{"formula": "monoclinic Nb13CuO33", "sg": "C2/m", "case": "+4.5% biaxial strain in the (100) plane", "xc": "r²SCAN", "volume per atom [Å³/atom]": 15.0, "observed": "unstrained Nb13CuO33 (C2/m): volume 14.04 Å³/atom (294 K, diffraction)"}
{"formula": "tetragonal PdS", "case": "+2.4% uniaxial strain along [100]", "xc": "SevenNet-l3i5 (machine-learned potential)", "volume per atom [Å³/atom]": 17.9, "observed": "unstrained PdS (P42/m): volume 17.07 Å³/atom (diffraction)"}
{"formula": "monoclinic Zn2Mg", "sg": "C2/c", "case": "+0.5% biaxial strain in the (001) plane", "xc": "r²SCAN", "volume per atom [Å³/atom]": 16.4, "observed": "unstrained Zn2Mg (P63/mmc): volume 16.23 Å³/atom (diffraction)"}
{"formula": "orthorhombic RhIrMoW", "sg": "Pmmm", "xc": "HSE", "volume per atom [Å³/atom]": 14.5}
{"formula": "hexagonal InFe3", "sg": "P63/mmc", "case": "spins parallel", "xc": "r²SCAN", "volume per atom [Å³/atom]": 14.2}
{"formula": "orthorhombic AlIr6Sc5", "sg": "Immm", "xc": "HSE", "volume per atom [Å³/atom]": 15.9}
{"formula": "orthorhombic C7BrF4N", "sg": "Pna21", "xc": "DFT-LDA", "volume per atom [Å³/atom]": 12.8, "observed": "volume 14.34 Å³/atom (180 K, diffraction)"}
{"formula": "hexagonal ZrS2", "sg": "P63mc", "case": "-1% biaxial strain in the (0001) plane", "xc": "rev-vdW-DF2", "volume per atom [Å³/atom]": 22.3}
{"formula": "trigonal Mg3Cd3SSe5", "sg": "P3m1", "xc": "PET-OMat-S+D3(BJ) (machine-learned potential)", "volume per atom [Å³/atom]": 26.6}
{"formula": "alpha-Nb2C", "sg": "Pnma", "xc": "r²SCAN", "volume per atom [Å³/atom]": 14.1}
{"formula": "monoclinic PdZrSi3", "sg": "P2/m", "xc": "r²SCAN", "volume per atom [Å³/atom]": 16.5}
{"formula": "Mg3ZnSeS2Te", "sg": "Pmm2", "case": "Pmm2 order with 29% unlike pairs", "xc": "HSE", "volume per atom [Å³/atom]": 25.1}